Within GGA-PBEsol, CN₂O₂Y₂ (P3̄m1, no. 164) is found to have a formation energy per atom of -2.27 eV/atom. Al4NP3 (R3m) was studied in PET-OMAD-S (machine-learned potential), where its softest optical mode frequency at q = 0 (negative if unstable) equals 78.57 cm^-1. MoNiSn (P6₃/mmc, no. 194) (lattice parameters set to NbNiSn values) was studied in HSE, where its near-Fermi-level density of states (DOS, window half-width ≈ 0.2 eV) equals 0.296 states/eV per atom, its DOS spin polarization near EF equals -4.85 % and its maximum site-projected spin moment equals 1.262 μB. Pt₂SiSnTi₂ (R3m, no. 160) was studied in r²SCAN, where its electron effective mass m* equals 0.65 mₑ. Nb₂O₈SnSr (C2/m, no. 12) was studied in GGA-PBEsol, where its static dielectric constant equals 8.5. Within SevenNet-l3i5 (machine-learned potential), Pb₃PtSeTe₃ (R3m, no. 160) (remark: doubtful: it relaxed to a cell whose proportions differ from the given one's by over 8%) is found to have a C44 of 29.82 GPa, a Poisson's ratio from the Hill-averaged bulk and shear moduli of 0.326, a longitudinal wave velocity of the polycrystalline aggregate of 2.856 km s⁻¹, a transverse elastic wave velocity in the polycrystal of 1.453 km s⁻¹ and a θD^el of 156.6 K. Within r²SCAN, AsBa₂P₃SrTl₂ (Cm, no. 8) (lattice parameters set to Ba₂SrIn₂AsP₃ values) (remark: doubtful: the gap is so narrow that the bands may be crossed or inverted) is found to have a computed Eg (direct) of 0.115 eV. O₆Si₂Sn (C2, no. 5) was studied in GGA-PBEsol, where its computed energy band gap equals 3.34 eV. Within PET-OMat-S (machine-learned potential), CdMgMo₂N₄ (P3̄m1, no. 164) is found to have a K0 of 218 GPa. Within SevenNet-0 (machine-learned potential), SrPtGe3 (I4mm) (remark: without LO-TO splitting) is found to have a highest Γ-point phonon frequency of 192 cm^-1. HgIO₂Sb (P2₁/m, no. 11) was studied in HSE (remark: doubtful: it relaxed to a cell whose proportions differ from the given one's by over 8%), where its transverse elastic wave velocity in the polycrystal equals 1.161 km s⁻¹ and its θD^el equals 129.2 K. Measurements on Co2SnTi (Fm-3m) find an ordered moment of 1.03 μB (for Co, Moment per Co). Within r²SCAN, full-Heusler Co₂SnTi is found to have a near-Fermi-level density of states (DOS, window half-width ≈ 0.2 eV) of 0.216 states/eV per atom, a Fermi velocity averaged over the Fermi surface of 4.465 10⁵ m/s, a DOS spin polarization near EF of 98.71 % and a maximum site-projected spin moment of 1.241 μB. Within GGA-PBEsol, cobalt monosilicide (Pnma, no. 62) is found to have a volume per atom of 11.3 A^3/atom. AlO₆ScW (P3̄1c, no. 163) was studied in r²SCAN+D3(BJ), where its harmonic mean of the directional hole effective masses equals 2.043 mₑ. Within LDA, Ge₂N₈SiSn₃ (R3m, no. 160) is found to have a harmonic mean of the directional hole effective masses of 0.666 mₑ. F₂Fe₂OPb₂S₂ (I4/mmm, no. 139) (lattice parameters set to Ba₂Fe₂OS₂F₂ values) was studied in r²SCAN, where its softest optical mode frequency at q = 0 (negative if unstable) equals -39.41 cm^-1. Within GGA-PBEsol, P₅Ta₃ (Cmcm, no. 63) ((010) plane strained biaxially by +1.5%) (remark: doubtful: this method may have relaxed the cell to another structure than the given one) is found to have a softest optical mode frequency at q = 0 (negative if unstable) of 42.18 cm^-1. Co₉CuPd₂ (Immm, no. 71) was studied in GAM, where its near-Fermi-level density of states (DOS, window half-width ≈ 0.4 eV) equals 1.197 states/eV per atom, its DOS spin polarization near EF equals -78.23 % and its maximum site-projected spin moment equals 1.962 μB. Within HSE, V6IrAu (Pm-3) is found to have a softest optical mode frequency at q = 0 (negative if unstable) of 112.3 cm^-1. GaTiZn (P6̄m2, no. 187) was studied in GGA-PBEsol, where its near-Fermi-level density of states (DOS, window half-width ≈ 0.2 eV) equals 0.427 states/eV per atom, its Fermi velocity averaged over the Fermi surface equals 3.528 10⁵ m/s, its G_VRH equals 86.56 GPa, its Young's modulus E in the Hill approximation equals 210.9 GPa, its C11 equals 246.0 GPa and its C12 equals 82.97 GPa. Within r²SCAN, ordered Cd₀.₈Hg₀.₂Se (I4̄m2, no. 119) is found to have a volume per atom of 29.0 A^3/atom. Within PET-OMat-S (machine-learned potential), scheelite lanthanum niobate (+3% [001] uniaxial strain) is found to have an E_strain of 4.505 meV/atom and a uniaxial tensile stress (negative in compression) of 3.244 GPa. Within MS1, ordered Ti₀.₅Zr₀.₅ (Pmma, no. 51) is found to have a near-Fermi-level density of states (DOS, window half-width ≈ 0.2 eV) of 1.025 states/eV per atom. Within PET-MAD-S 1.6 (machine-learned potential), Pd7In (I4/mmm) (remark: without LO-TO splitting) is found to have a highest Γ-point phonon frequency of 210 cm^-1. Fe4CoNi (P2/m) was studied in r²SCAN, where its near-Fermi-level density of states (DOS, window half-width ≈ 0.4 eV) equals 0.714 states/eV per atom, its DOS spin polarization near EF equals -63.35 % and its maximum site-projected spin moment equals 2.967 μB. Br₃IMo₂O₂ (P1, no. 1) was studied in r²SCAN (remark: doubtful: it includes the strain energy of another functional's geometry), where its formation energy per atom equals -1.21 eV/atom. Bi₂HfMgO₆ (R3, no. 146) was studied in r²SCAN, where its static dielectric constant equals 35.6. Within GGA-PBEsol, AuInTi (F4̄3m, no. 216) ((001) plane strained biaxially by +1%) is found to have a volume per atom of 20.5 A^3/atom. Within SCAN0, AlGa₂NP₂ (I4̄m2, no. 119) ((001) plane strained biaxially by -2.4%) is found to have a computed energy band gap of 2.17 eV. Experiment gives unstrained AgAlSe2 (I-42d) a band gap of 2.55 eV. Within r²SCAN, silver aluminium selenide (P3m1, no. 156) (-1.5% [11̄00] uniaxial strain) is found to have a computed Eg (direct) of 1.555 eV. Zr2GeSi2 (C2/c) was studied in r²SCAN, where its mean distance between the germanium site and the 4 closest atoms equals 2.669 Å. Nb2ZnCl6 (C2/m) was studied in rVV10, where its softest optical mode frequency at q = 0 (negative if unstable) equals 71.48 cm^-1.